Simulation summary

Mg9InSi2 [P4/mmm] was studied in PBEsol, where its elastic modulus C33 equals 91.14 GPa, its elastic modulus C44 equals 26.12 GPa, its Poisson's ratio νH in the Hill approximation equals 0.271, its polycrystalline longitudinal elastic wave velocity vl equals 5.612 km/s, its speed of sound (shear waves, polycrystal) equals 3.147 km/s and its θD from the mean sound velocity equals 384.2 K.

AlZn2AgCa [Imm2] (in the SrAgZn2Al lattice) was studied in SCAN, where its density of states N(E) averaged over approximately EF ± 0.2 eV equals 0.478 states/eV per atom.

Within PBEsol+D3, wurtzite aluminum antimonide (under biaxial strain of +0.75% in the (0001) plane) is found to have an atomic volume of 29.0 Å^3/atom. In the lab, unstrained AlSb (F-43m) shows a volume of 28.86 Å³/atom (diffraction).

Within vdW-DF3-opt1, MgCaPCl [R-3m] is found to have an atomic volume of 23.1 Å^3/atom.